Ag2Co8Ni intermetallic (space group C2/m, #12); PET-OMat-S (machine-learned potential); mean atomic volume 12.1 A^3/atom
indium bismuth sulfide (In4BiS3) (space group I4/mmm, #139); r²SCAN; mean atomic volume 24.6 A^3/atom
silver tin telluride (Ag2SnTe3) (space group Cmc21, #36); r²SCAN (remark: doubtful: the gap is so narrow that the bands may be inverted); conduction-band effective mass 0.05 mₑ
SrMnAs2 (space group I4/mmm), at 1.5 GPa; HSE; calculated energy gap 0.00 eV
ScBN2 (space group P-6m2, #187), in the AlBN2 lattice; r2SCAN+rVV10; DOS within ~0.4 eV of EF 0.542 states/eV per atom
francium yttrium lutetium sulfide (Fr3YLu2S6) (space group C2/m, #12); HSE (remark: doubtful); conduction-band effective mass 0.43 mₑ
ScTeCl, two-dimensional (2D) nanosheet; PET-OMat-S (machine-learned potential); average in-plane Young's modulus Y2D 37.80 N/m
Ti5Ga intermetallic (space group Cmmm, #65); r²SCAN; calculated energy gap 0.00 eV
B6As (space group R-3m), +2.25% shear strain between [0001] and [11-20]; HSE06@PBE; calculated direct band gap 3.466 eV [experiment: B6As (R-3m): smallest direct gap 3.46 eV (film, room-temperature spectroscopic ellipsometry)]
magnesium mercury zinc selenide (MgHg2ZnSe4) (space group Fmm2, #42); GGA-PBEsol; a 8.466 angstrom; unit cell dimension b 8.470 angstrom; c lattice constant 11.82 angstrom; mass density 6.321 g/cc; mean distance to the closest neighbouring atom 2.518 angstrom
Be2BO3H (space group R-3c, #167), +3% biaxial (0001) strain at constant perpendicular cell length; PET-OMat-S+D3(BJ) (machine-learned potential); E_strain 23.10 meV per atom; mean in-plane stress (negative in compression) 11.98 GPa
Hf3Se2Te4 (space group P-3m1, #164); HSE06+D3(BJ); lowest zone-centre optic mode frequency (negative when imaginary) 24.25 1/cm
scandium oxide (Sc3O) (space group P63/mcm, #193); HSE (remark: without LO-TO splitting); ω_max(Γ) 546 1/cm
Na2InAlS4 (space group I-4); GGA-PBEsol; lowest zone-centre optic mode frequency (negative when imaginary) 84.66 1/cm; average ε∞ 4.429; zero-frequency electronic refractive index (directional average) 2.104; birefringence Δn (ne − no) 0.009
thallium chromium fluoride (TlCrF6) (space group R-3, #148), +1.5% equibiaxial strain in (0001); SevenNet-0 (machine-learned potential); mean atomic volume 16.2 A^3/atom
LiZrPdAl intermetallic (space group P42/mmc, #131); r²SCAN; DOS within ~0.4 eV of EF 0.435 states/eV per atom; ΔE vs. F-43m order 153.7 meV per atom
ZnCd3TeSe3 (space group R3m, #160); r²SCAN; mean atomic volume 28.7 A^3/atom
hexagonal tantalum disilicide; WC; DOS within ~0.2 eV of EF 0.368 states/eV per atom
nickel platinum selenide (NiPt3Se4) (space group Fmmm, #69); GGA-PBEsol; mean atomic volume 20.5 A^3/atom
C10H4Bi2S2 (space group P21/c, #14), +2% biaxial (001) strain at constant perpendicular cell length; HSE06+D3(BJ); E_strain 2.559 meV per atom; mean in-plane stress (negative in compression) 1.401 GPa
hafnium aluminum fluoride (HfAl2F8) (space group C2/m, #12), -2% equibiaxial strain in (010); GW (G0W0@HSE06); calculated energy gap 6.57 eV
Hf2SnSe6 (space group C2/m); r2SCAN+rVV10; mean atomic volume 26.3 A^3/atom
sodium silver hafnium telluride (NaAg3HfTe4) (space group P-43m, #215); MVS; hole effective mass (harmonic mean over directions) 0.543 mₑ
Sc2OsPd intermetallic (space group P4/mmm, #123), in the Sc2OsNi lattice; GGA-PBEsol; DOS within ~0.2 eV of EF 0.280 states/eV per atom; Hill-averaged shear modulus GH 81.32 GPa; E_VRH 214.0 GPa; elastic tensor component C11 305.5 GPa; elastic tensor component C12 146.5 GPa; elastic tensor component C13 134.7 GPa
V2Cr2Al5 intermetallic (space group Immm, #71), -1% equibiaxial strain in (001); optPBE-vdW; calculated energy gap 0.00 eV
tin titanium bromide (SnTiBr6) (space group Fm-3m, #225); GGA-PBEsol; calculated direct band gap 1.262 eV
magnesium gallium hafnium nitride (MgGa2HfN4) (space group P2/m, #10); r²SCAN; onset of the high-absorption region (α ≥ 10/μm) 3.622 eV; 589 nm reflectivity 22.97 %; refractive index n (λ = 589 nm) 2.841; extinction coefficient at 589 nm 0.008; refractive index n (λ = 193 nm) 2.609; extinction coefficient at 193 nm 1.643
Mo4InAlC2 (space group P-6m2); RPA@r2SCAN; formation enthalpy -0.11 eV atom⁻¹
Cu2HgSiSeS2Te (space group Cm, #8); BEEF-vdW; formation enthalpy -0.26 eV atom⁻¹
NiCu3 (space group Pmm2); PET-OMat-S (machine-learned potential); formation enthalpy 0.02 eV atom⁻¹
TiSn3S7Se (space group R3m, #160), uniaxial strain ε = -1% along [0001]; PET-MAD-S 1.6 (machine-learned potential); mean atomic volume 23.2 A^3/atom
calcium titanium niobium oxide (CaTiNb2O8) (space group I-4m2, #119); HSE; mean atomic volume 12.9 A^3/atom